NbTa3P4 (C2, #5) by HSE03 -> calculated energy band gap 0.00 eV
hcp Ag (P6_3/mmc, #194), (11-20) slab, 7.2 Å film by PBEsol -> calculated energy band gap 0.00 eV [experiment: bulk Ag (Fm-3m): band gap 0 eV (a metal, no gap)]
Al6CuIrMo (I4mm, #107) by r2SCAN -> calculated energy band gap 0.00 eV
NiRuSi4, (101) surface slab, about 13 Å thick ({111} on the underlying cubic axes) by PBEsol -> calculated energy band gap 0.00 eV
In2GaP2As (Imm2), (010) surface, 12.3 Å film by HSE06@PBE -> calculated energy band gap 1.58 eV
NbS2Cl2 (C2/m, #12), atomically thin sheet, 1 layer by HSE06@PBE -> calculated energy band gap 2.52 eV [experiment: bulk NbS2Cl2 (C2/m): band gap 1.89 eV (single crystal, 298 K, indirect, optical absorption)]
Al3In3SbP2As3 (P31m, #157), (10-10) slab, 12.4 Å film by PBE -> calculated energy band gap 1.16 eV
InS (P6_3/mmc, #194) by PBE+D3 -> calculated energy band gap 0.81 eV [experiment: InS (Pnnm): band gap 1.9 eV (single crystal, 300 K, optical measurements)]
AlInCu2O4 (C2/m, #12), (010) slab, 6.0 Å film by LDA -> calculated energy band gap 0.52 eV
SnIn (C2/m, #12), (010) slab, 10.1 Å film by PW91 -> calculated energy band gap 0.00 eV [experiment: bulk SnIn (phase not stated): band gap 0 eV (a metal, no gap)]
4H-SiC (P6_3mc, #186), (10-10) slab, 10.7 Å film, hydrogen-capped by GLLB-SC -> calculated energy band gap 4.14 eV [experiment: bulk SiC (4H, P63mc): band gap 3.1 eV (298 K)]
SnSiGe2O8 (Imm2, #44) by PBE -> calculated energy band gap 1.79 eV
AlNiReLu (F-43m, #216), (110) slab, 6.7 Å film by PBE+rVV10L -> calculated energy band gap 0.00 eV
B2 AlNi (Pm-3m, #221), (101) slab, 12.2 Å film by LDA -> calculated energy band gap 0.00 eV [experiment: bulk AlNi (CsCl structure, Pm-3m): band gap 0 eV (metallic, no gap)]
GaInS2 (R3m, #160), atomically thin sheet, 1 layer by PBE0@PBE -> calculated energy band gap 3.51 eV
TaYO4 (Cmmm, #65) by PBE -> calculated energy band gap 2.69 eV [experiment: TaYO4 (phase not stated): optical gap 5.2 eV (luminescence excitation spectrum)]